DFT results

compound & symmetry & case & method & remark & result & expt. \\
\hline
BC2Ta & P6_3mc & - & RPBE & - & hole mass (harmonic mean over directions) 0.120 m_e & - \\
AsB2N & P-6m2 & - & r2SCAN+rVV10 & doubtful: two programs disagree under rev-vdW-DF2 & energy of formation 0.6 eV/atom & - \\
Sn4SSeTe2 & P2/m & -1.5% biaxial strain in the (001) plane & DFT (PBE) & - & longest distance from Sn to its first shell of neighbours 3.181 Å; strain normal to the (001) plane 1.548 % & - \\
O6Pb2SnTi & Pmm2 & - & DFT (PBEsol) & - & volume 13 Å³/atom & - \\
Ge & Ia-3 & - & optB86b-vdW & - & density of states within about 0.2 eV of the Fermi level 0.203 states/eV per atom & - \\
CaNdO5V2 & P4/mmm & - & r2SCAN+rVV10 & - & spin polarisation near the Fermi level 83.98 %; largest spin moment on one atom 2.820 μB & - \\
BrCl2Cs3IK & P4/mmm & - & HSE06@PBE & - & computed band gap 5.1 eV & - \\
BaPbZr2O6 & Pmm2 & - & DFT (PBEsol) & - & longest distance from Ba to its first shell of neighbours 3.135 Å & - \\
Ba2CoS4Zn & P4/mmm & - & DFT (r2SCAN) & doubtful: it includes the strain energy of another functional's geometry & energy of formation -1.3 eV/atom & - \\
LaMnZn2 & P4/mmm & -1.5% biaxial strain in the (001) plane & DFT (PBE) & - & net moment 0.8 μB/atom & - \\
GeHfO4 & Pnc2 & - & MACE-MPA-0 (machine-learned potential) & doubtful: it relaxed to a cell whose proportions differ from the given one's by over 8% & volume 10 Å³/atom & GeHfO4 (I41/a): volume 10.34 Å³/atom (diffraction) \\
AlGa2P4Tl & Pm & - & DFT (PBE) & - & density 4.562 g/cm³; mean distance to the nearest neighbour 2.407 Å; lattice constant a 6.556 Å; lattice constant b 3.973 Å; lattice constant c 6.913 Å; β of the conventional cell 90.09 ° & - \\